compound; symmetry; case; method; remark; average volume per atom [Å³/atom]; expt.
Ba2Ca2Cd2AsPBi2; Cm; -; SOGGA; -; 29.7; -
Ga2AsP; Pmc21; -; r2SCAN meta-GGA; -; 21.5; -
Hf2ZrN2; R3m; at 2.5 GPa; r2SCAN meta-GGA; -; 13.9; -
PbCo5Ge; P4/mmm; -; r2SCAN meta-GGA; doubtful: the cell isn't fully relaxed; 13.9; -
Cu2Rb5KBr4; C2/m; -; r2SCAN meta-GGA; -; 41.3; -
AgLi3I4; Pmm2; -; r2SCAN meta-GGA; -; 33.5; -
Pt3Ag2IrMo2; Pmm2; -2% uniaxial strain along [001]; HSE06 hybrid DFT; -; 15.2; -
C16H4Cl4N4; P-1; +0.5% biaxial strain in the (001) plane; r2SCAN+rVV10; -; 12.3; unstrained C16H4Cl4N4 (P-1): volume 12.89 Å³/atom (296 K, diffraction)
Sc4Se3Te3; R-3m; -; rev-vdW-DF2; -; 26.6; -
NbMoCr2N2; P4mm; -1% biaxial strain in the (001) plane; r2SCAN meta-GGA; -; 10.7; -
Co4P4Se3S; R3; -; GGA-PBEsol; -; 13.7; -
potassium tetratitanate; C2/m; -; r2SCAN+D3(BJ); -; 13.1; -
RhPbRbF6; F-43m; at 4 GPa; HSE06 hybrid DFT; -; 14.1; -
C4H3N3; Pc; +4.5% uniaxial strain along [001]; r2SCAN+D3(BJ); -; 10.5; unstrained C4H3N3 (Pc): volume 10.74 Å³/atom (158 K, diffraction)
VAg2PO6; C2/m; +1% biaxial strain in the (100) plane; GGA-PBEsol; -; 12.3; unstrained VAg2PO6 (C2/m): volume 12.33 Å³/atom (diffraction)
Cd2Ge2PAs3; C2; -; GGA-PBEsol; -; 24.3; -